CdLi2SiS4 (Pna21, no. 33)
functional: HSEsol
mean atomic volume: 20.4 Å3/atom

Bi2Mg7Sm2Sb5 (P-3m1, no. 164)
functional: r2SCAN meta-GGA
mean atomic volume: 28.0 Å3/atom

RhNaK2F6 (Fm-3m, no. 225)
functional: r2SCAN meta-GGA
mean atomic volume: 14.4 Å3/atom
experimental value: volume 14.62 Å³/atom (diffraction)

α-Cd3TeO6
functional: DFT (PBE)
mean atomic volume: 13.1 Å3/atom

InMg2LiTe4 (I-4, no. 82)
functional: r2SCAN+rVV10
mean atomic volume: 33.0 Å3/atom

RuKO3 (R-3c, no. 167)
functional: r2SCAN meta-GGA
mean atomic volume: 14.6 Å3/atom

NaAu3HfSe4 (P-43m)
functional: r2SCAN+rVV10
mean atomic volume: 26.2 Å3/atom

Mg(OH)2·H2O (Cc, no. 9)
functional: r2SCAN meta-GGA
mean atomic volume: 8.1 Å3/atom

W2La3N6 (I4/mmm, no. 139)
functional: r2SCAN meta-GGA
mean atomic volume: 14.6 Å3/atom

Ta3Sb (Pm-3n, no. 223)
functional: r2SCAN meta-GGA
mean atomic volume: 18.3 Å3/atom
experimental value: volume 18.24 Å³/atom (diffraction)

CoCd2O4 (Fd-3m, no. 227)
functional: r2SCAN+U
mean atomic volume: 12.7 Å3/atom

FeMnSb (P63mc, no. 186)
functional: r2SCAN meta-GGA
mean atomic volume: 16.5 Å3/atom

Ga2Cs2GeAs4 (C2/c, no. 15)
functional: r2SCAN meta-GGA
mean atomic volume: 30.0 Å3/atom

BiMn6O8 (Fm-3m)
functional: r2SCAN meta-GGA
mean atomic volume: 12.0 Å3/atom

Al3FeZr2 (Pmna, no. 53)
functional: DFT (PBE)
mean atomic volume: 16.8 Å3/atom

U3Si2 (P4/mbm, no. 127)
functional: r2SCAN meta-GGA
mean atomic volume: 21.9 Å3/atom

RuMnO4 (I41md, no. 109)
functional: r2SCAN+U
mean atomic volume: 10.0 Å3/atom

W4CoNiB4 (Pmmm)
functional: r2SCAN meta-GGA
mean atomic volume: 10.2 Å3/atom

B27 FeB
functional: DFT (PBE)
mean atomic volume: 8.0 Å3/atom
experimental value: volume 8.23 Å³/atom (300 K, diffraction)

Pd5Li4O12 (C2/c, no. 15)
functional: r2SCAN meta-GGA
mean atomic volume: 10.8 Å3/atom

VThB4 (Cmmm, no. 65)
functional: r2SCAN meta-GGA
mean atomic volume: 11.0 Å3/atom

ZnTl2Br4 (P212121, no. 19)
functional: r2SCAN+rVV10
mean atomic volume: 32.3 Å3/atom

Pt3Cr4Ge (P4/mmm, no. 123)
functional: DFT (PBE)
mean atomic volume: 14.3 Å3/atom

In2RaPo4 (P4/nbm, no. 125)
functional: r2SCAN meta-GGA
mean atomic volume: 42.8 Å3/atom